Task: estimate the SevenNet-0+D3(BJ) (machine-learned potential) result for Be₃ZnS₃Se (P3m1).
Answer: frequency of the lowest Γ-point optical mode (negative values denote imaginary frequencies) 70.61 cm^-1

Task: estimate the Stillinger-Weber (force field) result for Cd₃Hg₃Se₂Te₃S (Cm).
Answer: B_0 48 GPa

Task: estimate the WC result for BaLi2Se2 (I4/mmm) (remark: without LO-TO splitting).
Answer: maximum zone-center phonon frequency (no LO-TO splitting) 390 cm^-1

Task: estimate the r2SCAN result for Mg₂RuAl (P6₃/mmc).
Answer: E_form -0.2 eV/atom

Task: estimate the r2SCAN result for NbMnPt₂ (I4/mmm) (remark: not the ground state; without LO-TO splitting).
Answer: maximum zone-center phonon frequency (no LO-TO splitting) 225 cm^-1

Q: What does PBEsol give for InAl₂P₃ (Imm2) (+1.2% biaxial strain in the (001) plane)?
A: The largest In–ligand distance in the first coordination shell is 2.554 Å and the out-of-plane strain normal to (001) is -1.292 %.

Q: What does WC give for Mn₂Pd₃Cu (P4/mmm)?
A: The magnetic moment per atom is 0.0 Bohr magnetons per atom.

Q: What does PBEsol give for SrHfF₆ (Fm-3m) (started as R-3) (remark: without LO-TO splitting)?
A: The maximum zone-center phonon frequency (no LO-TO splitting) is 620 cm^-1.

Q: What does PBEsol give for hexagonal diamond Si (+3% shear strain between [1-100] and [0001]) (remark: without LO-TO splitting)?
A: The maximum zone-center phonon frequency (no LO-TO splitting) is 505 cm^-1.
In the lab, unstrained Si (4-layer polytype, P63/mmc) shows a highest zone-centre phonon of 516 cm⁻¹ (powder, Raman at room temperature).

Task: estimate the LDA result for Cu₂Te₂S (C2/m).
Answer: calculated band gap 0.0 eV

Q: What does r2SCAN give for Sr3PbSe4 (P4/mmm) (-0.5% biaxial strain in the (001) plane)?
A: The frequency of the lowest Γ-point optical mode (negative values denote imaginary frequencies) is 25.06 cm^-1, the average high-frequency dielectric constant is 6.865 and the long-wavelength refractive index n_∞ averaged over polarisation directions is 2.620.

Q: What does HSE06 give for Ti₄SiC₂Sb (P-6m2) (remark: doubtful: it includes the strain energy of another functional's geometry)?
A: The E_form is -0.8 eV/atom.